{"formula": "YLa3O6", "sg": "R-3", "xc": "r2SCAN, harmonic", "min ω_opt(Γ) (r2SCAN, < 0 if imaginary) [cm⁻¹]": 75, "ω_max(Γ) (r2SCAN, no LO-TO splitting) [cm⁻¹]": 557, "lowest cell-doubling phonon frequency (r2SCAN, negative if imaginary) [cm⁻¹]": 54, "r2SCAN imaginary soft-mode frequency (most negative value, 0 if none) [cm⁻¹]": 0, "highest phonon frequency calculated with r2SCAN [cm⁻¹]": 586, "⟨ωph⟩ (r2SCAN) [cm⁻¹]": 269}
{"formula": "La4ZnTe3", "sg": "Pm-3m", "case": "element: Zn", "xc": "r2SCAN+rVV10, harmonic", "min ω_opt(Γ) (r2SCAN, < 0 if imaginary) [cm⁻¹]": 43, "ω_max(Γ) (r2SCAN, no LO-TO splitting) [cm⁻¹]": 156, "lowest cell-doubling phonon frequency (r2SCAN, negative if imaginary) [cm⁻¹]": 34, "r2SCAN imaginary soft-mode frequency (most negative value, 0 if none) [cm⁻¹]": 0, "highest phonon frequency calculated with r2SCAN [cm⁻¹]": 156, "⟨ωph⟩ (r2SCAN) [cm⁻¹]": 102}
{"formula": "SnCdSbP", "sg": "Cc", "xc": "r2SCAN, harmonic", "min ω_opt(Γ) (r2SCAN, < 0 if imaginary) [cm⁻¹]": 44, "ω_max(Γ) (r2SCAN, no LO-TO splitting) [cm⁻¹]": 316, "lowest cell-doubling phonon frequency (r2SCAN, negative if imaginary) [cm⁻¹]": 37, "highest phonon frequency calculated with r2SCAN [cm⁻¹]": 319, "⟨ωph⟩ (r2SCAN) [cm⁻¹]": 153, "ω_upper/ω_lower of the lowest phonon gap (r2SCAN, 1 if none)": 1.44}
{"formula": "Zn2MgP2", "sg": "P-3m1", "xc": "r2SCAN, harmonic", "min ω_opt(Γ) (r2SCAN, < 0 if imaginary) [cm⁻¹]": 99, "ω_max(Γ) (r2SCAN, no LO-TO splitting) [cm⁻¹]": 302, "lowest cell-doubling phonon frequency (r2SCAN, negative if imaginary) [cm⁻¹]": 60, "r2SCAN imaginary soft-mode frequency (most negative value, 0 if none) [cm⁻¹]": 0, "highest phonon frequency calculated with r2SCAN [cm⁻¹]": 345, "⟨ωph⟩ (r2SCAN) [cm⁻¹]": 193}
{"formula": "FeSi-type ruthenium monosilicide", "sg": "P213", "xc": "r2SCAN, harmonic", "min ω_opt(Γ) (r2SCAN, < 0 if imaginary) [cm⁻¹]": 166, "ω_max(Γ) (r2SCAN, no LO-TO splitting) [cm⁻¹]": 446, "lowest cell-doubling phonon frequency (r2SCAN, negative if imaginary) [cm⁻¹]": 119, "highest phonon frequency calculated with r2SCAN [cm⁻¹]": 480, "⟨ωph⟩ (r2SCAN) [cm⁻¹]": 271, "ω_upper/ω_lower of the lowest phonon gap (r2SCAN, 1 if none)": 1.04}
{"formula": "Mo2Si", "sg": "I4/mcm", "xc": "r2SCAN, harmonic", "min ω_opt(Γ) (r2SCAN, < 0 if imaginary) [cm⁻¹]": 146, "ω_max(Γ) (r2SCAN, no LO-TO splitting) [cm⁻¹]": 475, "lowest cell-doubling phonon frequency (r2SCAN, negative if imaginary) [cm⁻¹]": 118, "r2SCAN imaginary soft-mode frequency (most negative value, 0 if none) [cm⁻¹]": 0, "highest phonon frequency calculated with r2SCAN [cm⁻¹]": 493, "⟨ωph⟩ (r2SCAN) [cm⁻¹]": 247}
{"formula": "C4H6N10", "sg": "P21/c", "xc": "r2SCAN+rVV10, harmonic", "remark": "relaxed again to an a axis 17% shorter than its try's", "min ω_opt(Γ) (r2SCAN, < 0 if imaginary) [cm⁻¹]": -56, "ω_max(Γ) (r2SCAN, no LO-TO splitting) [cm⁻¹]": 3603, "lowest cell-doubling phonon frequency (r2SCAN, negative if imaginary) [cm⁻¹]": -11, "r2SCAN imaginary soft-mode frequency (most negative value, 0 if none) [cm⁻¹]": -56, "highest phonon frequency calculated with r2SCAN [cm⁻¹]": 3617}
{"formula": "AlIn2N3", "sg": "Cmc21", "xc": "r2SCAN, harmonic", "min ω_opt(Γ) (r2SCAN, < 0 if imaginary) [cm⁻¹]": 106, "ω_max(Γ) (r2SCAN, no LO-TO splitting) [cm⁻¹]": 696, "lowest cell-doubling phonon frequency (r2SCAN, negative if imaginary) [cm⁻¹]": 77, "r2SCAN imaginary soft-mode frequency (most negative value, 0 if none) [cm⁻¹]": 0, "highest phonon frequency calculated with r2SCAN [cm⁻¹]": 753, "⟨ωph⟩ (r2SCAN) [cm⁻¹]": 397}
{"formula": "TaNi4Al3", "sg": "R-3m", "xc": "r2SCAN, harmonic", "min ω_opt(Γ) (r2SCAN, < 0 if imaginary) [cm⁻¹]": 111, "ω_max(Γ) (r2SCAN, no LO-TO splitting) [cm⁻¹]": 328, "lowest cell-doubling phonon frequency (r2SCAN, negative if imaginary) [cm⁻¹]": 32, "r2SCAN imaginary soft-mode frequency (most negative value, 0 if none) [cm⁻¹]": 0, "highest phonon frequency calculated with r2SCAN [cm⁻¹]": 350, "⟨ωph⟩ (r2SCAN) [cm⁻¹]": 205}
{"formula": "OsSc6Sb2", "sg": "P-62m", "case": "element: Os", "xc": "r2SCAN, harmonic", "min ω_opt(Γ) (r2SCAN, < 0 if imaginary) [cm⁻¹]": 63, "ω_max(Γ) (r2SCAN, no LO-TO splitting) [cm⁻¹]": 283, "lowest cell-doubling phonon frequency (r2SCAN, negative if imaginary) [cm⁻¹]": 32, "r2SCAN imaginary soft-mode frequency (most negative value, 0 if none) [cm⁻¹]": 0, "highest phonon frequency calculated with r2SCAN [cm⁻¹]": 284, "⟨ωph⟩ (r2SCAN) [cm⁻¹]": 155}
{"formula": "Sc3SeS2", "sg": "Immm", "xc": "r2SCAN, harmonic", "min ω_opt(Γ) (r2SCAN, < 0 if imaginary) [cm⁻¹]": 58, "ω_max(Γ) (r2SCAN, no LO-TO splitting) [cm⁻¹]": 326, "lowest cell-doubling phonon frequency (r2SCAN, negative if imaginary) [cm⁻¹]": -64, "r2SCAN imaginary soft-mode frequency (most negative value, 0 if none) [cm⁻¹]": -64, "highest phonon frequency calculated with r2SCAN [cm⁻¹]": 328}
{"formula": "SnPbTe2", "sg": "R-3m", "xc": "r2SCAN, harmonic", "min ω_opt(Γ) (r2SCAN, < 0 if imaginary) [cm⁻¹]": -28, "ω_max(Γ) (r2SCAN, no LO-TO splitting) [cm⁻¹]": 108, "lowest cell-doubling phonon frequency (r2SCAN, negative if imaginary) [cm⁻¹]": 23, "r2SCAN imaginary soft-mode frequency (most negative value, 0 if none) [cm⁻¹]": -28, "highest phonon frequency calculated with r2SCAN [cm⁻¹]": 131, "measured": "Pb0.5Sn0.5Te (alloy, cubic rocksalt, Fm-3m): highest zone-centre phonon = 29.04 cm⁻¹ (5 K, inelastic neutron scattering)"}
{"formula": "V2Ti2O7", "sg": "P-1", "xc": "harmonic phonons (r2SCAN, with PBEsol+U's Born charges)", "min ω_opt(Γ) (r2SCAN, < 0 if imaginary) [cm⁻¹]": 133, "ω_max(Γ) (r2SCAN, no LO-TO splitting) [cm⁻¹]": 741, "lowest cell-doubling phonon frequency (r2SCAN, negative if imaginary) [cm⁻¹]": 98, "r2SCAN imaginary soft-mode frequency (most negative value, 0 if none) [cm⁻¹]": 0, "highest phonon frequency calculated with r2SCAN [cm⁻¹]": 801, "⟨ωph⟩ (r2SCAN) [cm⁻¹]": 380}
{"formula": "cubic indium germanate", "xc": "r2SCAN, harmonic", "min ω_opt(Γ) (r2SCAN, < 0 if imaginary) [cm⁻¹]": 52, "ω_max(Γ) (r2SCAN, no LO-TO splitting) [cm⁻¹]": 818, "lowest cell-doubling phonon frequency (r2SCAN, negative if imaginary) [cm⁻¹]": 49, "r2SCAN imaginary soft-mode frequency (most negative value, 0 if none) [cm⁻¹]": 0, "highest phonon frequency calculated with r2SCAN [cm⁻¹]": 845, "⟨ωph⟩ (r2SCAN) [cm⁻¹]": 385}
{"formula": "DyInO3 (dysprosium indate)", "sg": "Pnma", "xc": "r2SCAN, harmonic", "min ω_opt(Γ) (r2SCAN, < 0 if imaginary) [cm⁻¹]": 38, "ω_max(Γ) (r2SCAN, no LO-TO splitting) [cm⁻¹]": 634, "lowest cell-doubling phonon frequency (r2SCAN, negative if imaginary) [cm⁻¹]": -24, "r2SCAN imaginary soft-mode frequency (most negative value, 0 if none) [cm⁻¹]": -24, "highest phonon frequency calculated with r2SCAN [cm⁻¹]": 657}
{"formula": "Ca2HgZnS4", "sg": "I-42m", "case": "element: Zn", "xc": "r2SCAN, harmonic", "min ω_opt(Γ) (r2SCAN, < 0 if imaginary) [cm⁻¹]": 39, "ω_max(Γ) (r2SCAN, no LO-TO splitting) [cm⁻¹]": 296, "lowest cell-doubling phonon frequency (r2SCAN, negative if imaginary) [cm⁻¹]": 20, "r2SCAN imaginary soft-mode frequency (most negative value, 0 if none) [cm⁻¹]": 0, "highest phonon frequency calculated with r2SCAN [cm⁻¹]": 353, "⟨ωph⟩ (r2SCAN) [cm⁻¹]": 181}
{"formula": "GaCa2Si3", "sg": "Imm2", "xc": "r2SCAN, harmonic", "min ω_opt(Γ) (r2SCAN, < 0 if imaginary) [cm⁻¹]": 69, "ω_max(Γ) (r2SCAN, no LO-TO splitting) [cm⁻¹]": 447, "lowest cell-doubling phonon frequency (r2SCAN, negative if imaginary) [cm⁻¹]": 47, "r2SCAN imaginary soft-mode frequency (most negative value, 0 if none) [cm⁻¹]": 0, "highest phonon frequency calculated with r2SCAN [cm⁻¹]": 448, "⟨ωph⟩ (r2SCAN) [cm⁻¹]": 211}
{"formula": "Y4BS3", "sg": "Cmmm", "xc": "r2SCAN, harmonic", "min ω_opt(Γ) (r2SCAN, < 0 if imaginary) [cm⁻¹]": 122, "ω_max(Γ) (r2SCAN, no LO-TO splitting) [cm⁻¹]": 456, "lowest cell-doubling phonon frequency (r2SCAN, negative if imaginary) [cm⁻¹]": 81, "r2SCAN imaginary soft-mode frequency (most negative value, 0 if none) [cm⁻¹]": 0, "highest phonon frequency calculated with r2SCAN [cm⁻¹]": 478, "⟨ωph⟩ (r2SCAN) [cm⁻¹]": 223}
{"formula": "GaPd2Ca", "sg": "Pnma", "xc": "r2SCAN, harmonic", "min ω_opt(Γ) (r2SCAN, < 0 if imaginary) [cm⁻¹]": -29, "ω_max(Γ) (r2SCAN, no LO-TO splitting) [cm⁻¹]": 240, "lowest cell-doubling phonon frequency (r2SCAN, negative if imaginary) [cm⁻¹]": 4, "r2SCAN imaginary soft-mode frequency (most negative value, 0 if none) [cm⁻¹]": -29, "highest phonon frequency calculated with r2SCAN [cm⁻¹]": 242}
{"formula": "CaSO3 (calcium sulfite)", "sg": "Pnma", "xc": "r2SCAN, harmonic", "min ω_opt(Γ) (r2SCAN, < 0 if imaginary) [cm⁻¹]": -16, "ω_max(Γ) (r2SCAN, no LO-TO splitting) [cm⁻¹]": 1007, "lowest cell-doubling phonon frequency (r2SCAN, negative if imaginary) [cm⁻¹]": 41, "r2SCAN imaginary soft-mode frequency (most negative value, 0 if none) [cm⁻¹]": -16, "highest phonon frequency calculated with r2SCAN [cm⁻¹]": 1019}
{"formula": "Zn3Ag4", "sg": "I4/mmm", "xc": "r2SCAN, harmonic", "min ω_opt(Γ) (r2SCAN, < 0 if imaginary) [cm⁻¹]": 52, "ω_max(Γ) (r2SCAN, no LO-TO splitting) [cm⁻¹]": 174, "lowest cell-doubling phonon frequency (r2SCAN, negative if imaginary) [cm⁻¹]": 28, "r2SCAN imaginary soft-mode frequency (most negative value, 0 if none) [cm⁻¹]": 0, "highest phonon frequency calculated with r2SCAN [cm⁻¹]": 185, "⟨ωph⟩ (r2SCAN) [cm⁻¹]": 112}
{"formula": "K2Ti2O5 (potassium dititanate)", "sg": "C2/m", "xc": "r2SCAN, harmonic", "min ω_opt(Γ) (r2SCAN, < 0 if imaginary) [cm⁻¹]": -6, "ω_max(Γ) (r2SCAN, no LO-TO splitting) [cm⁻¹]": 907, "lowest cell-doubling phonon frequency (r2SCAN, negative if imaginary) [cm⁻¹]": -15, "r2SCAN imaginary soft-mode frequency (most negative value, 0 if none) [cm⁻¹]": -30, "highest phonon frequency calculated with r2SCAN [cm⁻¹]": 936}
{"formula": "MgInGaTe4", "sg": "I-4", "xc": "r2SCAN, harmonic", "min ω_opt(Γ) (r2SCAN, < 0 if imaginary) [cm⁻¹]": 55, "ω_max(Γ) (r2SCAN, no LO-TO splitting) [cm⁻¹]": 249, "lowest cell-doubling phonon frequency (r2SCAN, negative if imaginary) [cm⁻¹]": 32, "r2SCAN imaginary soft-mode frequency (most negative value, 0 if none) [cm⁻¹]": 0, "highest phonon frequency calculated with r2SCAN [cm⁻¹]": 262, "⟨ωph⟩ (r2SCAN) [cm⁻¹]": 127}
{"formula": "In4Na8K", "sg": "I4/mmm", "xc": "r2SCAN, harmonic", "min ω_opt(Γ) (r2SCAN, < 0 if imaginary) [cm⁻¹]": 31, "ω_max(Γ) (r2SCAN, no LO-TO splitting) [cm⁻¹]": 172, "lowest cell-doubling phonon frequency (r2SCAN, negative if imaginary) [cm⁻¹]": 22, "r2SCAN imaginary soft-mode frequency (most negative value, 0 if none) [cm⁻¹]": 0, "highest phonon frequency calculated with r2SCAN [cm⁻¹]": 181, "⟨ωph⟩ (r2SCAN) [cm⁻¹]": 98}
{"formula": "RhZr3O", "sg": "Cmcm", "xc": "r2SCAN, harmonic", "min ω_opt(Γ) (r2SCAN, < 0 if imaginary) [cm⁻¹]": 92, "ω_max(Γ) (r2SCAN, no LO-TO splitting) [cm⁻¹]": 405, "lowest cell-doubling phonon frequency (r2SCAN, negative if imaginary) [cm⁻¹]": -30, "r2SCAN imaginary soft-mode frequency (most negative value, 0 if none) [cm⁻¹]": -30, "highest phonon frequency calculated with r2SCAN [cm⁻¹]": 405}
{"formula": "Sr4Ta2O9", "sg": "P-3c1", "xc": "r2SCAN, harmonic", "min ω_opt(Γ) (r2SCAN, < 0 if imaginary) [cm⁻¹]": 52, "ω_max(Γ) (r2SCAN, no LO-TO splitting) [cm⁻¹]": 758, "lowest cell-doubling phonon frequency (r2SCAN, negative if imaginary) [cm⁻¹]": 16, "r2SCAN imaginary soft-mode frequency (most negative value, 0 if none) [cm⁻¹]": 0, "highest phonon frequency calculated with r2SCAN [cm⁻¹]": 758, "⟨ωph⟩ (r2SCAN) [cm⁻¹]": 311}
{"formula": "TiSc2N3", "sg": "P-3m1", "case": "element: Ti", "xc": "r2SCAN, harmonic", "min ω_opt(Γ) (r2SCAN, < 0 if imaginary) [cm⁻¹]": 184, "ω_max(Γ) (r2SCAN, no LO-TO splitting) [cm⁻¹]": 616, "lowest cell-doubling phonon frequency (r2SCAN, negative if imaginary) [cm⁻¹]": 122, "r2SCAN imaginary soft-mode frequency (most negative value, 0 if none) [cm⁻¹]": 0, "highest phonon frequency calculated with r2SCAN [cm⁻¹]": 652, "⟨ωph⟩ (r2SCAN) [cm⁻¹]": 392}
{"formula": "NaCl-type barium oxide", "xc": "r2SCAN, harmonic", "min ω_opt(Γ) (r2SCAN, < 0 if imaginary) [cm⁻¹]": 103, "ω_max(Γ) (r2SCAN, no LO-TO splitting) [cm⁻¹]": 103, "lowest cell-doubling phonon frequency (r2SCAN, negative if imaginary) [cm⁻¹]": 60, "r2SCAN imaginary soft-mode frequency (most negative value, 0 if none) [cm⁻¹]": 0, "highest phonon frequency calculated with r2SCAN [cm⁻¹]": 404, "⟨ωph⟩ (r2SCAN) [cm⁻¹]": 159, "measured": "highest zone-centre phonon = 146 cm⁻¹ (infrared TO mode)"}
{"formula": "Zn2Ni3Ca", "sg": "Cmmm", "xc": "r2SCAN+rVV10, harmonic", "min ω_opt(Γ) (r2SCAN, < 0 if imaginary) [cm⁻¹]": 121, "ω_max(Γ) (r2SCAN, no LO-TO splitting) [cm⁻¹]": 294, "lowest cell-doubling phonon frequency (r2SCAN, negative if imaginary) [cm⁻¹]": 56, "r2SCAN imaginary soft-mode frequency (most negative value, 0 if none) [cm⁻¹]": 0, "highest phonon frequency calculated with r2SCAN [cm⁻¹]": 314, "⟨ωph⟩ (r2SCAN) [cm⁻¹]": 175}
{"formula": "In2Ba3O5F2", "sg": "I4/mmm", "xc": "r2SCAN, harmonic", "min ω_opt(Γ) (r2SCAN, < 0 if imaginary) [cm⁻¹]": 51, "ω_max(Γ) (r2SCAN, no LO-TO splitting) [cm⁻¹]": 683, "lowest cell-doubling phonon frequency (r2SCAN, negative if imaginary) [cm⁻¹]": -53, "r2SCAN imaginary soft-mode frequency (most negative value, 0 if none) [cm⁻¹]": -53, "highest phonon frequency calculated with r2SCAN [cm⁻¹]": 705}
{"formula": "atokite (SnPd3)", "case": "element: Pd", "xc": "r2SCAN, harmonic", "min ω_opt(Γ) (r2SCAN, < 0 if imaginary) [cm⁻¹]": 105, "ω_max(Γ) (r2SCAN, no LO-TO splitting) [cm⁻¹]": 198, "lowest cell-doubling phonon frequency (r2SCAN, negative if imaginary) [cm⁻¹]": 36, "r2SCAN imaginary soft-mode frequency (most negative value, 0 if none) [cm⁻¹]": 0, "highest phonon frequency calculated with r2SCAN [cm⁻¹]": 209, "⟨ωph⟩ (r2SCAN) [cm⁻¹]": 125}
{"formula": "Cu5Ca", "sg": "P6/mmm", "case": "element: Ca", "xc": "r2SCAN, harmonic", "min ω_opt(Γ) (r2SCAN, < 0 if imaginary) [cm⁻¹]": 102, "ω_max(Γ) (r2SCAN, no LO-TO splitting) [cm⁻¹]": 263, "lowest cell-doubling phonon frequency (r2SCAN, negative if imaginary) [cm⁻¹]": 53, "r2SCAN imaginary soft-mode frequency (most negative value, 0 if none) [cm⁻¹]": 0, "highest phonon frequency calculated with r2SCAN [cm⁻¹]": 282, "⟨ωph⟩ (r2SCAN) [cm⁻¹]": 158}